At the DFT (PBE) level, ordered Ga0.25Al0.75N in #121 (remark: doubtful) shows a hole conductivity effective mass (directional harmonic mean) of 0.607 m₀.
At the PET-MAD-S 1.6 (machine-learned potential) level, GaScAl2N4 in R-3m shows a minimum optical phonon frequency ω_min at the Γ point (imaginary modes negative) of 129.3 cm^-1.
According to DFT-LDA, hexagonal trisodium antimonide in #194 ((0001) biaxial strain, ε = -2%) has a hole conductivity effective mass (directional harmonic mean) of 0.214 m₀, a strain energy of 4.854 meV per atom and a mean biaxial stress (tension positive) of -1.435 GPa.
At the HSE06@PBE level, α-beryllium sulphate shows a calculated band gap of 9.2 eV.
At the DFT (PBEsol) level, CrB-type LaGa in Cmcm shows a cell volume per atom of 26 Å^3/atom.
According to DFT (PBE), ordered In0.5Al0.5N in #166 ((0001) biaxial strain, ε = -1%) has a strain energy of 3.266 meV per atom and a mean biaxial stress (tension positive) of -4.937 GPa.
According to PET-OMAD-S (machine-learned potential), WC-type molybdenum monophosphide (remark: without LO-TO splitting) has a highest phonon wavenumber at q = 0 (without LO–TO splitting) of 401 cm^-1. Measurements on it find a highest zone-centre phonon of 409 cm⁻¹ (single crystal, Raman at room temperature).
At the DFT (PBEsol) level, bcc metallic lithium (under biaxial strain of -2.25% in the (111) plane, other dimensions fixed) shows an avg. NN distance rNN of 2.915 Å, a minimum first-shell coordination distance d_min of Li of 2.915 Å and a longest Li–neighbour distance in the first coordination sphere of 2.974 Å.
According to PET-OMAD-S (machine-learned potential), TaTi2B6 in #166 has a shear modulus (VRH average) of 236.5 GPa, a Young's modulus (Voigt–Reuss–Hill average) of 535.1 GPa, a highest Gamma-point phonon wavenumber of the calculated cell of 888.5 cm^-1, a TiB2–TaB2 mixing energy (P6/mmm endmembers as reference) of -32.43 meV per atom, a Poisson's ratio (Hill) of 0.132 and a polycrystalline longitudinal elastic wave velocity vl of 8.709 km s⁻¹.
According to DFT-LDA, NbW in #221 has an electronic density of states near the Fermi level (within about 0.2 eV) of 0.543 states/eV per atom, a mean magnitude of the group velocity on the Fermi surface of 8.832 10⁵ m/s, a Drude plasma energy ħω_p averaged over directions of 8.585 eV and a (ρλ)_avg over directions of 6.460 10⁻¹⁶ Ω m².
According to DFT (PBE), ordered Ge0.75Si0.25 in #115 (+1.5% [001] uniaxial strain) has a strain energy of 1.593 meV per atom and a σ (uniaxial, tension positive) of 1.468 GPa.
At the PET-MAD-S 1.6 (machine-learned potential) level, cubic gallium(III) antimonide (-3% [001] uniaxial strain) shows a strain energy of 3.887 meV per atom and a σ (uniaxial, tension positive) of -1.468 GPa.
At the DFT-LDA level, ordered Zr0.5Hf0.5C in #123 (at the lattice parameters of ZrTaC2) shows an electronic density of states near the Fermi level (within about 0.2 eV) of 0.138 states/eV per atom.
According to PET-MAD-S 1.6 (machine-learned potential), W2Al3 in #139 (remark: without LO-TO splitting) has a highest phonon wavenumber at q = 0 (without LO–TO splitting) of 348 cm^-1.
At the PET-OMAD-S (machine-learned potential) level, ZrTa2C3 in P-3m1 shows a cell volume per atom of 11 Å^3/atom.
According to r2SCAN meta-GGA, Li3Au in #225 has a cell volume per atom of 15 Å^3/atom. As measured, it has a volume of 15.64 Å³/atom (diffraction).